Computed values

CePd2Ge2 (space group I4/mmm, tetragonal), pressure: 8 GPa; r²SCAN; volume per atom: 18 Å³ per atom
Si$_{2}$VZr (space group Immm, orthorhombic); PBEsol; volume per atom: 15 Å³ per atom
NbMoN2 (space group P-3m1), -2% biaxial strain in the (0001) plane; PET-MAD-S 1.6 (machine-learned potential); volume per atom: 10 Å³ per atom
C$_{3}$HfVW (space group P3m1, trigonal); r²SCAN; volume per atom: 11 Å³ per atom
Br$_{3}$Ce$_{2}$Cl$_{3}$ (space group Pm, monoclinic), uniaxially strained by -2.4% along [010]; PBE; volume per atom: 29 Å³ per atom
Al$_{2}$NP (space group P3m1, trigonal); PBE+D3(BJ); volume per atom: 15 Å³ per atom
La$_{2}$O$_{6}$PbSi (space group I4/m, tetragonal); PBE; volume per atom: 14 Å³ per atom
YB$_{12}$ (yttrium dodecaboride) (space group Fm$\bar{3}$m, cubic); rSCAN; volume per atom: 8 Å³ per atom [expt.: volume = 8.11 Å³/atom (diffraction)]
Al$_{2}$Co (space group P$\bar{3}$m1, trigonal), at 2 GPa; MACE-MPA-0 (machine-learned potential); volume per atom: 13 Å³ per atom
orthorhombic indium(II) sulfide, under biaxial strain of -2.25% in the (001) plane; PBEsol; volume per atom: 22 Å³ per atom [expt.: unstrained InS (Pnnm): volume = 23.29 Å³/atom (diffraction)]
YScTi2O6 (space group P21/c); PBEsol; volume per atom: 12 Å³ per atom
Mg$_{2}$SeTe (space group Pmn2$_{1}$, orthorhombic); PBEsol+D3; volume per atom: 29 Å³ per atom
NaBiH6 (space group R-3), -0.75% biaxial strain in the (0001) plane; PBE (remark: doubtful); volume per atom: 14 Å³ per atom
Sb2B3N5 (space group R3m), +2% uniaxial strain along [0001]; PBEsol; volume per atom: 10 Å³ per atom
Co$_{2}$Mo (space group Fd$\bar{3}$m, cubic), under biaxial strain of +1.2% in the (001) plane; EAM (force field); volume per atom: 13 Å³ per atom
HfTi3N4 (space group Cmmm), +1% biaxial strain in the (100) plane; GFN1-xTB (tight binding); volume per atom: 9 Å³ per atom
Co$_{4}$MoTi (space group F$\bar{4}$3m, cubic); PET-OMat-S (machine-learned potential); volume per atom: 12 Å³ per atom
Mo$_{2}$SSe$_{3}$ (space group P3m1, trigonal); PBE+D3(BJ); volume per atom: 19 Å³ per atom
B$_{5}$GaN$_{3}$P$_{3}$ (space group P3m1, trigonal); rev-vdW-DF2; volume per atom: 14 Å³ per atom
PdCo3 (space group Pm-3m); PBEsol; volume per atom: 12 Å³ per atom
cinnabar-type mercury(II) telluride, under biaxial strain of +1% in the (0001) plane; PET-OMat-S+D3(BJ) (machine-learned potential); volume per atom: 31 Å³ per atom [expt.: unstrained HgTe (F-43m): volume = 33.50 Å³/atom (diffraction)]
AsClCuIn (space group I2$_{1}$2$_{1}$2$_{1}$, orthorhombic); PET-MAD-S 1.6 (machine-learned potential); volume per atom: 24 Å³ per atom
CuO (copper monoxide) (space group P4$_{2}$/mmc, tetragonal), under biaxial strain of +1% in the (001) plane; LDA; volume per atom: 11 Å³ per atom [expt.: unstrained CuO (C2/c): volume = 10.13 Å³/atom (diffraction)]
CdMg$_{2}$O$_{4}$Zn (space group P$\bar{4}$m2, tetragonal), uniaxially strained by +2% along [110]; PBEsol; volume per atom: 13 Å³ per atom